Calculated properties

Li2ScVRh4 [No. 166] was studied in DFT (PBE), where its electronic density of states near the Fermi level (within about 0.2 eV) equals 0.608 states/eV per atom.
Sn3SSe2 [P-3m1] was studied in MACE-MPA-0 (machine-learned potential) (remark: without LO-TO splitting), where its highest phonon wavenumber at q = 0 (without LO–TO splitting) equals 201 cm⁻¹.
Within PET-OMat-S (machine-learned potential), 33R-carborundum is found to have an E_f of -0.26 eV per atom. In the lab, SiC (phase not stated) shows a formation enthalpy of -15 kcal/mol (298 K).
Within DFT (PBE), LaLu2ScO6 [No. 156] is found to have a cell volume per atom of 13.3 Å^3/atom.
Within DFT (PBE), TiTaGe2 [No. 25] ((100) biaxial strain, ε = +1%) is found to have an electronic density of states near the Fermi level (within about 0.2 eV) of 0.444 states/eV per atom and a ⟨vF⟩ of 5.797 10⁵ m/s.
Within DFT (PBEsol), Na2AuScF6 [No. 225] is found to have an E_f of -2.51 eV per atom.
Within DFT (PBE), Hf2TaNbC4 [No. 12] is found to have an electronic density of states near the Fermi level (within about 0.2 eV) of 0.297 states/eV per atom.
cassiterite (tin(IV) oxide) (-2% uniaxial strain parallel to [001]) was studied in rigid-ion Morse (force field), where its total energy per atom referenced to zero strain equals 5.443 meV atom⁻¹ and its longitudinal stress in uniaxial tension (+) or compression (−) equals -7.322 GPa.
Within DFT (PBE), Ba2ScTaO6 [P4/mmm] (remark: doubtful) is found to have a conduction-band effective mass of 0.44 m_0.
wurtzite magnesium telluride [No. 186] ((0001) biaxial strain, ε = -0.75%) was studied in MACE-MPA-0+D3(BJ) (machine-learned potential), where its total energy per atom referenced to zero strain equals 0.847 meV atom⁻¹ and its average in-plane stress (σxx + σyy)/2 (tensile > 0) equals -0.558 GPa.
AsSbSe3 [No. 160] was studied in PBE+D3(BJ) (remark: doubtful: the gap is so narrow that the bands may be inverted), where its conduction-band effective mass equals 0.15 m_0.
Within DFT (PBE), RbGaSiO4 [No. 173] (lattice fixed to that of RbAlSiO4) is found to have a calculated band-gap energy of 3.93 eV.
Within PBE+D3(BJ), In3GaSe3S [No. 156] is found to have a conduction-band effective mass of 0.09 m_0.
Cu2HfVO4 [P4/mmm] (on the lattice of Li2HfVO4) was studied in DFT-LDA, where its net magnetization equals 0.27 Bohr magnetons per atom.
Within DFT (PBEsol), NaCuTiN2 [No. 115] is found to have a length of lattice vector a of 3.533 Å, a unit cell dimension c of 5.517 Å, a volumetric mass density of 3.916 g/cm3 and an average distance from each atom to its closest neighbor of 2.110 Å.
Within HSE06@PBE, Na2Li2Ta3NbO12 [No. 146] is found to have a calculated minimum vertical band gap of 5.155 eV.
Hf3ZrO8 [No. 111] ((001) biaxial strain, ε = +0.8%) was studied in CHGNet 0.3.0 (machine-learned potential), where its total energy per atom referenced to zero strain equals 2.206 meV atom⁻¹ and its average in-plane stress (σxx + σyy)/2 (tensile > 0) equals 3.835 GPa.
indium monoantimonide was studied in vdW-DF2, where its Voigt–Reuss–Hill shear modulus equals 14.44 GPa, its Hill-averaged Young's modulus equals 36.62 GPa, its elastic stiffness coefficient c11 equals 39.31 GPa, its elastic stiffness coefficient c12 equals 19.86 GPa, its elastic stiffness coefficient c44 equals 18.81 GPa and its VRH Poisson's ratio equals 0.268. When it is measured, the shear modulus is 23 GPa (isotropic average), the Young's modulus is 61.9 GPa (zincblende, isotropic polycrystal average), the C11 is 67.2 GPa (zincblende, 298 K), the C12 is 36.7 GPa (ZnS type, single crystal, adiabatic), the C44 is 30.2 GPa (ZnS type, single crystal, adiabatic) and the Poisson's ratio is 0.298 (isotropic average of measured elastic constants).
hcp elemental magnesium [No. 194] was studied in PBE+D3 (remark: doubtful), where its electronic density of states near the Fermi level (within about 0.2 eV) equals 0.331 states/eV per atom.
Ca3Ag3P2Bi [No. 174] was studied in DFT (PBE), where its cell volume per atom equals 22.4 Å^3/atom.
MnMo3P4 [P-6m2] was studied in DFT (PBE), where its net magnetization equals 0.08 Bohr magnetons per atom.
Within DFT (PBEsol), Ni2Cu3Al3 [No. 99] (at p = 10 GPa) is found to have a length of lattice vector a of 2.991 Å, a unit cell dimension c of 10.31 Å, a volumetric mass density of 6.999 g/cm3, an average distance from each atom to its closest neighbor of 2.420 Å, a min. Al–1NN distance of 2.364 Å and a longest Al bond length in the first coordination shell of 2.991 Å.
CsMnBi [No. 129] was studied in r2SCAN meta-GGA, where its volumetric mass density equals 6.009 g/cm3, its average distance from each atom to its closest neighbor equals 3.212 Å, its length of lattice vector a equals 4.891 Å, its unit cell dimension c equals 9.169 Å and its average of the 8 shortest interatomic distances from the Cs site equals 3.925 Å. As measured, it has a = 4.843 Å (powder, 8.5 K, neutron diffraction).
Ru11Mo [No. 25] was studied in DFT (PBE), where its longest Ru bond length in the first coordination shell equals 2.758 Å.